crystal & symmetry & system & experiment & method & remark & formation energy from the elements [eV/atom] \\
\hline
LaYTa2O8 & C2 & - & - & DFT (r2SCAN) & doubtful: it includes the strain energy of another functional's geometry & -3.56 \\
AuAgI$_{2}$ & R3m & - & - & DFT-PBEsol & - & -0.19 \\
Zr$_{2}$N$_{2}$ClBr & R3m & two-dimensional structure, number of layers: 1 & - & DFT (LDA) & doubtful: it includes the strain energy of another functional's geometry & -2.09 \\
Li$_{2}$CdCl$_{4}$ & Fd$\bar{3}$m & - & - & DFT-PBE & - & -1.52 \\
Cd$_{3}$HgS$_{4}$ & Cm & - & - & DFT-PBEsol & - & -0.51 \\
LiGaS$_{2}$ (lithium gallium sulfide) & Pmn2$_{1}$ & - & - & MACE-MPA-0+D3(BJ) (machine-learned potential) & - & -1.05 \\
BaSrZrTiO$_{6}$ & Pmmm & - & - & DFT-PBE & doubtful: it includes the strain energy of another functional's geometry & -3.16 \\
Sc$_{3}$InN$_{4}$ & C2/m & - & - & PET-MAD-S 1.6 (machine-learned potential) & - & -1.64 \\
WMoS$_{2}$Se$_{2}$ & Pm & - & - & PET-OMAD-S+D3(BJ) (machine-learned potential) & - & -0.84 \\
Co$_{3}$Cu$_{2}$ & C2/m & - & - & DFT-PBE & doubtful: it includes the strain energy of another functional's geometry & 0.16 \\
Y$_{2}$O$_{3}$ (yttrium(III) oxide) & R$\bar{3}$c & - & Y2O3 (Ia-3): formation enthalpy = -1908.5 kJ/mol & DFT-PBE & - & -3.55 \\
Fe$_{2}$SeTe & Pmmn & - & - & DFT-PBEsol & - & -0.06 \\
WSTe & P$\bar{3}$m1 & - & - & PW91 & doubtful: it includes the strain energy of another functional's geometry & -0.39 \\
WMoO$_{6}$ & Pm & two-dimensional structure, number of layers: 1 & - & DFT (LDA) & doubtful: it includes the strain energy of another functional's geometry & -2.30 \\
In$_{2}$Ga$_{2}$PSb$_{3}$ & Cm & - & - & DFT-PBE & doubtful: it includes the strain energy of another functional's geometry & -0.11 \\
TiNiSi & F-43m & - & - & DFT-PBE & - & -0.75 \\
Si$_{4}$C$_{3}$Sn & P3m1 & - & - & DFT-PBEsol & - & 0.38 \\
fluorite-type platinum dialuminide & Fm$\bar{3}$m & - & formation enthalpy = -252 kJ/mol (quoted from the de Boer and Pretorius compilations) & PW91 & doubtful: it includes the strain energy of another functional's geometry & -0.93 \\
Mn$_{2}$V$_{2}$O$_{7}$ (manganese(II) pyrovanadate) & C2/m & - & - & AM05 & - & -2.15 \\
Cs$_{3}$LaLu$_{2}$S$_{6}$ & C2/m & - & - & AM05 & doubtful: it includes the strain energy of another functional's geometry & -1.77 \\
MgIn2N2 & R-3m & - & - & SevenNet-l3i5 (machine-learned potential) & - & -0.18 \\
rutile-type iridium dioxide & - & - & formation enthalpy = -241.5 kJ/mol, or -0.8343 eV/atom (298 K) & DFT-PBE & - & -0.78 \\
Zr$_{2}$Sn$_{2}$S$_{4}$Te$_{3}$Se & - & two-dimensional structure & - & WC & doubtful: it includes the strain energy of another functional's geometry & -0.75 \\
Sn$_{5}$GeN$_{8}$ & Pm & - & - & PET-MAD-S 1.6+D3(BJ) (machine-learned potential) & - & 0.12 \\